Formula & Space group & Case & lab value & Method & Mean atomic volume [Å³ per atom] \\
\hline
V2ReS6 & Cm, #8 & +1.5% uniaxial strain along [010] & - & r2SCAN+rVV10 & 17.2 \\
tetragonal SrSnO3 & I4/mcm & -3% biaxial strain in the (001) plane & unstrained SrSnO3 (Pnma): volume = 13.13 Å³/atom (diffraction) & N12 & 12.6 \\
Ta$_{3}$Cr$_{2}$Mo$_{4}$ & P-3m1 & uniaxially strained by +2.25% along [1-100] & - & SevenNet-l3i5 (machine-learned potential) & 15.8 \\
LaPtSnSi & Cmcm & - & - & DFT (PBEsol) & 22.0 \\